Simulation summary

Hf1 Te1 [P4/nmm, tetragonal], sheet, 1 layer thick | r2SCAN+D3(BJ) | vacuum work function: 3.36 eV
C1 Rh1 Ti2 [R-3m, rhombohedral], (11-20)-oriented surface, d_slab = 7.4 Å | AM05 | vacuum work function: 3.03 eV
C1 Ge13 [I-4m2, tetragonal] | r2SCAN | near-Fermi-level density of states (DOS, window half-width ≈ 0.4 eV): 0.072 states/eV per atom
Pt2 Y3 Zn9 [C2/m, monoclinic], v_{Y}× (next to 2 Pt and 14 Zn), 28 atoms/cell | r2SCAN+SOC | near-Fermi-level density of states (DOS, window half-width ≈ 0.4 eV): 0.432 states/eV per atom
C1 Si7 Sn2 [R3m, rhombohedral], C_{Si}× (site 5 of 7), 40 atoms/cell | LDA | near-Fermi-level density of states (DOS, window half-width ≈ 0.4 eV): 0.135 states/eV per atom
wurtzite InAs [P63mc], Cu substituting for In, 1 in 18 | HSE06 | theoretical width of the largest electronic gap close to EF: 0.305 eV | theoretical HOMO-LUMO gap: 0.000 eV [lab value: InAs (wurtzite, P63mc): band gap = 0.44 eV (nanostructure, 300 K, polarized photocurrent spectroscopy)]
MgTiPdIn [P4mm], neutral In vacancy, 32-atom cell, from the pure elements | r2SCAN+SOC (remark: doubtful: it includes the strain energy of another functional's geometry) | ΔEf: 1.63 eV
CoAl3 [Cmcm] | MS1 | near-Fermi-level density of states (DOS, window half-width ≈ 0.4 eV): 0.284 states/eV per atom
ordered Mg0.5Cd0.5S0.5Se0.5 [Cm, monoclinic] | PBEsol | electron effective mass: 0.17 m0
Ag3Cu2 [P4/mmm], (101) surface, 11.1 Å film | HSE06 | theoretical band gap: 0.00 eV
InAl3Sb4 [Cm], (010) surface, 4.4 Å film | HSE06 | ionisation energy: 5.46 eV
SrZnSi [P63/mmc], Ge substituting for Si, 1 in 8 | HSE06 | substitutional energy: -0.35 eV
Na2 O3 U1 [C2/m, monoclinic], (010)-oriented surface, d_slab = 5.1 Å | r2SCAN | electron affinity: 1.81 eV
Cr3Ge [Pm-3n], Pb substituting for Ge, 1 in 8 | r2SCAN | a: 4.585 Å | mean distance between the dopant and its 12 nearest neighbours: 2.666 Å | per-atom volume change ΔV/V0: 2.558 %
L12-ordered Au3Cu | LDA | near-Fermi-level density of states (DOS, window half-width ≈ 0.4 eV): 0.274 states/eV per atom
HfZrAsP [R3m] | r2SCAN+rVV10 (remark: doubtful: it includes the strain energy of another functional's geometry) | ΔHf: -1.41 eV/atom
ordered SrZn2Ge0.5Si1.5 [P-4m2, tetragonal], O_{i}×, 30 atoms/cell | r2SCAN | near-Fermi-level density of states (DOS, window half-width ≈ 0.4 eV): 0.177 states/eV per atom
AgTaSe3 [Cmcm] | r2SCAN | volume: 21.4 Å^3/atom
Ga1 N2 P1 Zr4 [P-6m2, hexagonal], v_{P}×, 32 atoms/cell | LDA | near-Fermi-level density of states (DOS, window half-width ≈ 0.4 eV): 0.363 states/eV per atom
As2 O1 S2 [C2/m, monoclinic] | HSE06+D3 | mean nearest-neighbour distance of S: 2.251 Å
C2 Ta1 Ti3 [P6_3/mmc, hexagonal], Ta_{Ti}× (6-fold site), 48 atoms/cell | HISS | near-Fermi-level density of states (DOS, window half-width ≈ 0.4 eV): 0.442 states/eV per atom
Ag1 Hf1 Zn14 [Amm2, orthorhombic] | OFR2 | near-Fermi-level density of states (DOS, window half-width ≈ 0.4 eV): 0.296 states/eV per atom
Ba2 Na2 O2 S4 U1 [P-1, triclinic], Cd_{Na}, dopant: Cd, 25% | PBEsol | a: 6.433 Å | b-axis length: 6.657 Å | c: 6.681 Å | mean separation between the doped site and its nearest neighbour (NN): 2.587 Å | per-atom volume change ΔV/V0: 0.247 %
Al1 Ir2 Mg2 [Immm, orthorhombic], v_{Mg}×, relative to the pure elements, supercell of 30 atoms | r2SCAN-L (remark: doubtful: it includes the strain energy of another functional's geometry) | ΔEf: 2.96 eV
Al1 Ga2 N3 [P31m, trigonal], Sn_{Ga} (site 1 of 2), substituted fraction x = 1/12 | vdW-DF2 (remark: doubtful: it includes the strain energy of another functional's geometry) | substitutional energy: 3.49 eV
YZn2Ge2 [Cmcm], (110) surface, 7.8 Å film | PBEsol | near-Fermi-level density of states (DOS, window half-width ≈ 0.2 eV): 0.472 states/eV per atom
Fe3 Mg2 P1 [R-3m, rhombohedral], Mg_{Fe}×, relative to the pure elements, supercell of 24 atoms | HSE06 (remark: not the ground state; doubtful: it includes the strain energy of another functional's geometry) | ΔEf: 0.44 eV
Ga6Te3SeS2 [Cm] | rVV10 | ΔHf: -0.47 eV/atom
F1 H3 K4 [I4/mmm, tetragonal] | PBEsol | electron effective mass: 0.79 m0
S3 V2 [R-3c, rhombohedral], (11-20)-oriented surface, d_slab = 8.4 Å | PBEsol+DMFT | largest lasting magnetic moment of any d shell in the paramagnetic regime: 1.873 μB | instantaneous d-shell moment (maximum over sites): 2.403 μB
Ag2 Na2 Se4 Th1 [C2/m, monoclinic] | r2SCAN+SOC | electron effective mass: 0.29 m0
YInI6 [C2], sheet, 2 layers | MS1 | electron affinity: 4.51 eV